Calculated properties

## CuLiV₄C₂ (P6̄m2, #187)
SCAN results
density of states N(E) averaged over approximately EF ± 0.2 eV: 0.744 states/eV per atom

## SnTe₂ (R3̄m, #166)
HSE06+D3(BJ) results
density of states N(E) averaged over approximately EF ± 0.2 eV: 0.428 states/eV per atom
average electron speed at the Fermi level: 6.691 10⁵ m/s

## TiTe₄ (P4/mcc, #124)
r2SCAN results
density of states N(E) averaged over approximately EF ± 0.2 eV: 0.269 states/eV per atom
Hill shear modulus: 22.24 GPa
E_Hill: 53.52 GPa
elastic tensor component C11: 77.60 GPa
elastic tensor component C12: 17.31 GPa
elastic tensor component C13: 4.03 GPa

## Sn₂Mg (C2/m, #12)
optB86b-vdW results
density of states N(E) averaged over approximately EF ± 0.2 eV: 0.531 states/eV per atom
average electron speed at the Fermi level: 10.36 10⁵ m/s

## ZrTaP (P-62m)
r2SCAN results
density of states N(E) averaged over approximately EF ± 0.2 eV: 0.837 states/eV per atom

## ZnRu₃V₂ (P4/mmm, #123), uniaxial [001] strain of -2.4%
HSE12 results
remark: doubtful: the k-mesh, or the interpolation on it, may be too coarse
density of states N(E) averaged over approximately EF ± 0.2 eV: 0.262 states/eV per atom

## CrMoB₂ (Amm2, #38)
HISS results
density of states N(E) averaged over approximately EF ± 0.2 eV: 0.336 states/eV per atom
average electron speed at the Fermi level: 6.182 10⁵ m/s

## SnCo₄Zr (F4̄3m, #216)
LDA results
density of states N(E) averaged over approximately EF ± 0.2 eV: 1.565 states/eV per atom
spin polarization ratio near the Fermi energy: -42.45 %
largest local magnetic moment (spin contribution): 1.030 μ_B

## Mo (Im-3m), -3% uniaxial strain along [001]
r2SCAN results
density of states N(E) averaged over approximately EF ± 0.2 eV: 0.585 states/eV per atom
average electron speed at the Fermi level: 8.332 10⁵ m/s
intraband plasma frequency ωp (isotropic average): 8.785 eV
in-plane Drude plasma frequency: 8.722 eV
Drude ħω_p (c-axis component): 8.909 eV
orientationally averaged ρλ figure of merit: 6.115 10⁻¹⁶ Ω m²
observed: Mo (Im-3m): product of resistivity and mean free path 7.7 10⁻¹⁶ Ω m² (film, 295 K, by Fuchs' model, Fuchs-Sondheimer fit of resistivity against thickness); unstrained Mo (Im-3m): plasma energy 7.5 eV, plasma energy 7.46 eV (Drude fit by eye to infrared optical constants)

## IrZr₂ (I4/mcm, #140), +3% shear deformation between [100] and [001]
OFR2 results
density of states N(E) averaged over approximately EF ± 0.2 eV: 1.129 states/eV per atom
energy relative to the unstrained structure: 2.059 meV atom⁻¹
shearing stress (τ): 1.093 GPa

## V₂SSe₂Te (P3m1, #156)
r2SCAN+rVV10 results
density of states N(E) averaged over approximately EF ± 0.2 eV: 0.553 states/eV per atom
spin polarization ratio near the Fermi energy: 79.23 %
largest local magnetic moment (spin contribution): 1.483 μ_B

## Zn₃Cu₂La (P6/mmm, #191)
rev-vdW-DF2 results
density of states N(E) averaged over approximately EF ± 0.2 eV: 0.495 states/eV per atom

## SnPd₂CuAu₂ (R3m, #160)
r2SCAN results
density of states N(E) averaged over approximately EF ± 0.2 eV: 0.364 states/eV per atom

## Nb₃B₂ (P4/mbm, #127), at the lattice parameters of V₃B₂
r2SCAN results
density of states N(E) averaged over approximately EF ± 0.2 eV: 0.217 states/eV per atom

## TaNb (Fd-3m)
LAK results
density of states N(E) averaged over approximately EF ± 0.2 eV: 1.442 states/eV per atom
average electron speed at the Fermi level: 5.191 10⁵ m/s

## Ru3Ni3Ge2Si (P-62m)
LDA results
density of states N(E) averaged over approximately EF ± 0.2 eV: 0.918 states/eV per atom

## NbYP₂ (R3̄m, #166), at the lattice parameters of YHfP₂
WC results
density of states N(E) averaged over approximately EF ± 0.2 eV: 0.428 states/eV per atom
average electron speed at the Fermi level: 4.023 10⁵ m/s

## BaSrCo2Ga2Sn4 (Amm2), on the lattice of BaSrPt2Ga2Sn4
PBEsol results
density of states N(E) averaged over approximately EF ± 0.2 eV: 0.693 states/eV per atom

## ordered RhCd₀.₅Hg₁.₅ (Cmmm, #65), uniaxial [010] strain of +3%
vdW-DF-cx results
density of states N(E) averaged over approximately EF ± 0.2 eV: 0.406 states/eV per atom

## WPt5 (P-62m), at 4.5 GPa
r2SCAN+SOC results
density of states N(E) averaged over approximately EF ± 0.2 eV: 0.981 states/eV per atom

## Al₃AgLa₃Ge₂ (P6̄2m, #189)
HISS+SOC results
density of states N(E) averaged over approximately EF ± 0.2 eV: 0.391 states/eV per atom

## Zr2PdAu (P4/mmm)
PBEsol results
density of states N(E) averaged over approximately EF ± 0.2 eV: 0.960 states/eV per atom
average electron speed at the Fermi level: 5.284 10⁵ m/s
Hill shear modulus: 31.95 GPa
E_Hill: 89.18 GPa
elastic tensor component C11: 171.2 GPa
elastic tensor component C12: 101.5 GPa

## SnZr₂Al (I4/mmm, #139)
r2SCAN+SOC results
density of states N(E) averaged over approximately EF ± 0.2 eV: 0.539 states/eV per atom
average electron speed at the Fermi level: 6.066 10⁵ m/s

## PtCr₃N (Pm3̄m, #221)
optB88-vdW+SOC results
remark: not the ground state; doubtful
density of states N(E) averaged over approximately EF ± 0.2 eV: 1.492 states/eV per atom

## W₂GaCuO₆ (R3, #146)
HSEsol+SOC results
density of states N(E) averaged over approximately EF ± 0.2 eV: 0.349 states/eV per atom

## PbAlSc₃ (Pm3̄m, #221)
PBEsol results
density of states N(E) averaged over approximately EF ± 0.2 eV: 0.458 states/eV per atom
Hill shear modulus: 30.83 GPa
E_Hill: 76.72 GPa
elastic tensor component C11: 144.9 GPa
elastic tensor component C12: 2.47 GPa
elastic tensor component C44: 16.21 GPa

## CaScLi2Ga2 (P-3m1)
HSE06 results
density of states N(E) averaged over approximately EF ± 0.2 eV: 0.449 states/eV per atom

## CaF2-type NiSi₂, (110) in-plane biaxial strain of +1.5%
r2SCAN results
density of states N(E) averaged over approximately EF ± 0.2 eV: 0.278 states/eV per atom
average electron speed at the Fermi level: 6.569 10⁵ m/s
energy relative to the unstrained structure: 5.304 meV atom⁻¹
mean in-plane stress σ∥ (positive = tensile): 4.108 GPa

## TaNbRuN3 (Amm2)
HSE06 results
density of states N(E) averaged over approximately EF ± 0.2 eV: 0.267 states/eV per atom

## 1T-PdSe₂, [0001] axis strained by +2%, remaining dimensions unchanged
rev-vdW-DF2 results
density of states N(E) averaged over approximately EF ± 0.2 eV: 0.424 states/eV per atom
average electron speed at the Fermi level: 5.071 10⁵ m/s
energy relative to the unstrained structure: 1.446 meV atom⁻¹
uniaxial stress (+ tensile, − compressive): 1.089 GPa

## Ti3VC3N (Amm2)
WC results
density of states N(E) averaged over approximately EF ± 0.2 eV: 0.368 states/eV per atom

## RuTa₂ (P4/mmm, #123)
r2SCAN+SOC results
density of states N(E) averaged over approximately EF ± 0.2 eV: 0.749 states/eV per atom